## Li₃Fe₃PdO₈ (R-3m), under biaxial strain of -0.8% in the (0001) plane
r²SCAN results
lattice constant a: 5.880 Å
lattice constant c: 14.56 Å
density: 4.829 g/cm³
mean distance to the nearest neighbour: 2.039 Å
shortest distance from Li to its first shell of neighbours: 2.142 Å
longest distance from Li to its first shell of neighbours: 2.143 Å

## TiTaC₂ (Pmmn), ε_[100] = +2.4%, uniaxial
GGA-PBEsol results
remark: without LO-TO splitting
highest zone-center phonon frequency: 657 cm⁻¹

## Ni₂CN (P4/mmm), in the unit cell of V₂CN
GGA-PBE results
remark: without LO-TO splitting
highest zone-center phonon frequency: 112 cm⁻¹

## Ir₂PtCuAl₈ (C222)
GGA-PBEsol results
formation energy: -0.53 eV per atom

## Au₃Ag₂In₂Sn₃ (Pm), under 1.5 GPa
r²SCAN results
volume: 22.2 Å³ per atom

## SrAl₄O₇ (C2/c), ε_[100] = -2.4%, uniaxial
GGA-PBEsol results
lattice constant a: 12.78 Å
lattice constant b: 9.105 Å
lattice constant c: 5.568 Å
density: 3.278 g/cm³
mean distance to the nearest neighbour: 1.811 Å
shortest distance from O to its first shell of neighbours: 1.731 Å
measured: SrAl4O7 (C2/c): a = 13.039, b = 9.011, c = 5.536 Å (crystal structure refinement, on the paper's own axes); SrAl4O7 (β, orthorhombic, Cmme): density = 4.84 g/cm³ (single crystal, X-ray density, phase prepared at high pressure)

## altaite (PbTe)
PBEsol0 results
calculated smallest direct gap: 1.498 eV
measured: smallest direct gap = 0.32 eV (rocksalt, 300 K, direct)

## CdTe (P6₄22), uniaxially strained by +2% along [0001], zero transverse strain
GGA-PBE results
energy relative to the unstrained cell: 2.468 meV/atom
uniaxial stress, positive in tension: 1.203 GPa

## anatase-type ZrO₂ (I4₁/amd), under biaxial strain of -1% in the (110) plane
GGA-PBEsol results
lowest optical phonon at the zone centre (negative if imaginary): 114.5 cm⁻¹
mean electronic relative permittivity: 4.482
long-wavelength refractive index (mean over directions): 2.117
measured: unstrained ZrO2 (phase not stated): electronic permittivity = 4.8 (refractive index squared), refractive index = 2.19

## β-Si₃N₄, under biaxial strain of -2.4% in the (10-10) plane
MACE-MPA-0 (machine-learned potential) results
energy relative to the unstrained cell: 19.02 meV/atom
mean in-plane stress, positive in tension: -12.39 GPa

## cubic BaSnO₃
GGA-PBE results
remark: doubtful: it includes the strain energy of another functional's geometry
formation energy: -2.19 eV per atom

## FeS₂ (Pnnm), in the unit cell of FeSe₂
r²SCAN+SOC results
calculated band gap: 1.00 eV

## Sr2CaMoO6 (Fm-3m)
GGA-PBEsol results
bulk modulus: 127 GPa

## Si7C (P-43m)
CHGNet 0.3.0 (machine-learned potential) results
volume: 17.2 Å³ per atom

## hexagonal La₂O₃
HSE06 results
calculated smallest direct gap: 5.460 eV
measured: La2O3 (C-form, Ia-3): optical gap = 5.6 eV (film, onset of strong absorption, UV absorption edge)

## Bi2OSe2 (P4/nmm)
PET-OMat-S+D3(BJ) (machine-learned potential) results
volume: 23.8 Å³ per atom

## SiGe (R3m), under biaxial strain of -0.5% in the (11-20) plane
GFN1-xTB (tight binding) results
remark: doubtful: the gap is so narrow that the bands may be inverted
mean electron effective mass: 0.30 electron masses

## PbSiGe₂ (R3m)
PET-OMAD-S (machine-learned potential) results
remark: without LO-TO splitting
highest zone-center phonon frequency: 353 cm⁻¹

## Zn₄S₃Se (P3m1), under biaxial strain of +0.5% in the (0001) plane
GGA-PBEsol results
lattice constant a: 3.854 Å
lattice constant c: 12.53 Å
density: 4.499 g/cm³
mean distance to the nearest neighbour: 2.337 Å
shortest distance from Zn to its first shell of neighbours: 2.319 Å
longest distance from Zn to its first shell of neighbours: 2.440 Å

## PbCdSnTe₃ (Cm), ε_[100] = +4.5%, uniaxial
GGA-PBEsol results
lattice constant a: 20.15 Å
lattice constant b: 4.401 Å
lattice constant c: 8.770 Å
density: 7.248 g/cm³
mean distance to the nearest neighbour: 3.022 Å
shortest distance from Sn to its first shell of neighbours: 3.055 Å

## HfTeF₂ (P4/mmm), under biaxial strain of +2% in the (001) plane
GGA-PBEsol results
remark: without LO-TO splitting
highest zone-center phonon frequency: 359 cm⁻¹

## HfSn₃S₇Se (P3m1)
GLLB-SC results
calculated smallest direct gap: 2.011 eV

## Lu₂O₃ (R-3)
GGA-PBE results
elastic constant C44: 57.74 GPa
Poisson's ratio (Hill average): 0.258
longitudinal speed of sound in a polycrystal: 4.900 km/s
transverse speed of sound in a polycrystal: 2.799 km/s
elastic Debye temperature: 377.2 K
measured: Lu2O3 (Ia-3): Poisson's ratio = 0.287 (293 K); Lu2O3 (Mn2O3 type, Ia-3): longitudinal speed of sound = 5.073 km/s (polycrystal, 293 K, 96% dense, resonance), transverse speed of sound = 2.772 km/s (polycrystal, 293 K, 96% dense, resonance), Debye temperature = 376.1 K (polycrystal, 293 K, from elastic constants, 96% dense)

## LaLuO₃ (P3m1), ε_[0001] = +1%, uniaxial
r²SCAN results
volume: 14.7 Å³ per atom

## Sr₂ScNbO₆ (P4/mmm)
revPBE results
remark: doubtful: it includes the strain energy of another functional's geometry
formation energy: -2.92 eV per atom

## BaSc2Si2O8 (P-3)
SevenNet-l3i5 (machine-learned potential) results
remark: without LO-TO splitting
highest zone-center phonon frequency: 998 cm⁻¹

## MgZnSc₄O₈ (F-43m)
GGA-PBE results
hole mass (harmonic mean over directions): 1.095 m_e

## SnSe, 2D slab, both in-plane lattice constants changed by +1.5%
HSE06 results
electron affinity: 3.28 eV

## Mg₄SnSiO₈ (F-43m), under biaxial strain of -1.5% in the (001) plane
GGA-PBE results
lowest optical phonon at the zone centre (negative if imaginary): 159.5 cm⁻¹
mean electronic relative permittivity: 3.366
long-wavelength refractive index (mean over directions): 1.835
birefringence (extraordinary less ordinary index): 0.014

## YScN₂ (C2/m), ε_[100] = +1.6%, uniaxial
GGA-PBEsol results
remark: without LO-TO splitting
highest zone-center phonon frequency: 605 cm⁻¹

## paraelectric SbSI (Pnma), -1.2% uniaxial strain along [010]
r²SCAN+D3(BJ) results
longest distance from S to its first shell of neighbours: 2.686 Å
mean transverse strain: 0.365 %

## AlGaN₂ (P3m1)
LDA results
lowest optical phonon at the zone centre (negative if imaginary): 184.6 cm⁻¹